SevenNet-0 (machine-learned potential) run on Ti3VO8 [C2/m], +1.5% uniaxial strain along [010] finished: cell volume per atom = 10.6 Å^3/atom
PBE run on rock-salt PbTe [Fm3̄m] finished: cell volume per atom = 35.3 Å^3/atom; vs expt.: volume 33.60 Å³/atom (diffraction)
PET-MAD-S 1.6 (machine-learned potential) run on monoclinic yttrium gallium aluminum nitride (YGa₂AlN₄) [Cm] finished: cell volume per atom = 12.7 Å^3/atom
PBE+D4 run on cubic lithium gold arsenide (Li₂AuAs) [Fm3̄m] finished: cell volume per atom = 14.6 Å^3/atom